Computed values

Crystal  Symmetry  Case  Theory  Remark  Result  experimental value
cubic GaN (110) surface  -  film thickness 8.0 Å  r2SCAN  -  electron affinity 4.02 eV  GaN (P63mc): electron affinity = 4.1 eV (n-type)
GeSb2S2Te2  R3m, no. 160  -  PBEsol  doubtful: it includes the strain energy of another functional's geometry  E_form -0.16 eV atom⁻¹  -
HfSSe  P2/m, no. 10  -  r²SCAN+D3(BJ)  -  a 6.071 Å; lattice parameter b 3.682 Å; cell length c 6.367 Å; ρ 6.757 g/cm^3; average nearest-neighbour interatomic distance 2.577 Å; interaxial angle β in the conventional cell 91.22 deg  -
SbRhS4  -  Bi at the S position (next to 3 Rh) in a sheet, 6.25% Bi-doped  PBEsol  -  calculated energy gap between occupied and unoccupied states 0.000 eV  -
VO2(R)  -  (001) face, film thickness 5.6 Å  PBE  -  DOS within ~0.2 eV of E_F 0.448 states/eV per atom; spin polarisation of the electronic states near the Fermi level 99.73 %; largest on-site spin moment 1.252 μB  -
Ti2ReB2  P4/mbm, no. 127  -  rSCAN  -  DOS within ~0.4 eV of E_F 0.273 states/eV per atom  -
Ga2Al3P4As  Cm, no. 8  neutral As-on-Al antisite (site 3 of 3), 30 atoms/cell  PBE0@PBE  -  calculated energy gap between occupied and unoccupied states 1.115 eV  -
fergusonite YNbO4 (010) surface  -  film thickness 11.1 Å  PET-OMAD-S+D3(BJ) (machine-learned potential)  -  specific surface energy 1.66 J/m2  -
LiMoO3  R-3c  -  PBEsol  -  ρ 4.877 g/cm^3; average nearest-neighbour interatomic distance 1.957 Å; a 5.154 Å; cell length c 13.40 Å; average nearest-neighbor distance around Li (CN = 12) 2.657 Å  -
2H-SnS2  -  atomically thin sheet, 1-layer-thick film  HSE06@PBE  -  calculated electronic band gap 2.38 eV  SnS2 (P-3m1): band gap = 2.27 eV (monolayer)
PbSnO2 (11-20) surface  R3m, no. 160  film thickness 7.6 Å  PET-OMAD-S (machine-learned potential)  -  specific surface energy -0.04 J/m2  -
L10 NiFe (101) surface  -  film thickness 10.3 Å  EAM (force field)  -  specific surface energy 1.54 J/m2  -
ordered Ta0.5Nb0.5  -  (010)-oriented film, roughly 14 Å in thickness, corresponding to a {110} face of the cubic parent  PBEsol  -  a 3.276 Å; lattice parameter b 4.625 Å; average nearest-neighbour interatomic distance 2.784 Å; thickness d from the bottommost to the topmost atom 11.42 Å  -
AuCu3-type YSn3  -  neutral Sn self-interstitial, 32-atom simulation cell, Y-rich chemical potentials  PBE  doubtful: it includes the strain energy of another functional's geometry  formation energy 3.91 eV  -
WVO4  Cmmm  (010) surface, 10.3 Å film  PBE  -  average nearest-neighbour interatomic distance 1.945 Å; vertical distance between the film's topmost and bottommost nuclei 9.661 Å; shortest interatomic distance d_min 1.871 Å  -
CeMo2CSi2  Cmmm  Lu substituting for Ce, under +1% of biaxial strain in the (110) plane (on the ordered crystal's own axes), 1 in 4  PET-OMat-S (machine-learned potential)  -  energy of substitution 0.54 eV  -
Ti  P6/mmm, no. 191  -  PBEsol  -  DOS within ~0.4 eV of E_F 1.121 states/eV per atom  -
B1 LaP (110) surface  -  film thickness 12.7 Å  PBEsol  -  average nearest-neighbour interatomic distance 2.881 Å; vertical distance between the film's topmost and bottommost nuclei 10.33 Å; shortest interatomic distance d_min 2.837 Å  -
tetragonal MoSi2 (110) surface  -  film thickness 4.6 Å  PBE  -  specific surface energy 2.10 J/m2  -
GeAs (100) surface  I4mm, no. 107  film thickness 16.8 Å  r2SCAN  doubtful: it includes the strain energy of another functional's geometry  specific surface energy 0.62 J/m2  -
YIn2GaN4  Cm  (010) surface, 3.6 Å film  r2SCAN  -  average nearest-neighbour interatomic distance 1.954 Å; vertical distance between the film's topmost and bottommost nuclei 3.083 Å; shortest interatomic distance d_min 1.828 Å  -
GaAsP2Se6  R3, no. 146  atomically thin sheet, 1-layer-thick film  PET-OMAD-S (machine-learned potential)  doubtful: it includes the strain energy of another functional's geometry  E_form -0.05 eV atom⁻¹  -
LaNbO4 (001) surface  I41/a, no. 88  film thickness 14.7 Å  PBE  -  IP 6.92 eV  -
Ti5Si3C  P63/mcm, no. 193  vanadium at the Ti position (8-fold site), 1/20 substitution  PET-OMAD-S (machine-learned potential)  -  energy of substitution 0.11 eV  -
MgSiO3 ilmenite  -  -  PBE  -  E_form -2.68 eV atom⁻¹  formation enthalpy = -1486.6 kJ/mol (ilmenite, 298 K)
YB6 (111) surface  Pm-3m, no. 221  film thickness 11.7 Å  LDA  -  DOS within ~0.2 eV of E_F 0.120 states/eV per atom  -
FeCoPt2  Pmmm  -  MACE-MPA-0 (machine-learned potential)  -  bulk modulus B 214 GPa  -
chalcopyrite ZnSiAs2  I-42d, no. 122  neutral Si vacancy defect, (001) biaxial strain ε = -1% (indexed on the ordered crystal's axes), 32 atoms per cell, elemental reference states  PBEsol  -  formation energy 3.02 eV  -
TaNbO5  Immm, no. 71  Hf at the Nb position, 1/4 substitution  PBE  -  calculated largest energy gap near the Fermi level 2.001 eV; calculated energy gap between occupied and unoccupied states 0.000 eV  -
NaCl-type NdN  -  -  r2SCAN  -  volume 16.7 Å³ per atom  volume = 16.87 Å³/atom (diffraction)
ordered Ga0.5Al0.5As  R3m, no. 160  neutral Al vacancy defect (site 1 of 2), 32 atoms/cell  PBE  -  mean radial displacement of the defect's first coordination shell (positive outward) -0.111 Å; greatest distance moved by any host atom 0.263 Å  -
ordered Al0.25In0.75Sb  P-43m, no. 215  -  PBE  -  volume 34.8 Å³ per atom  -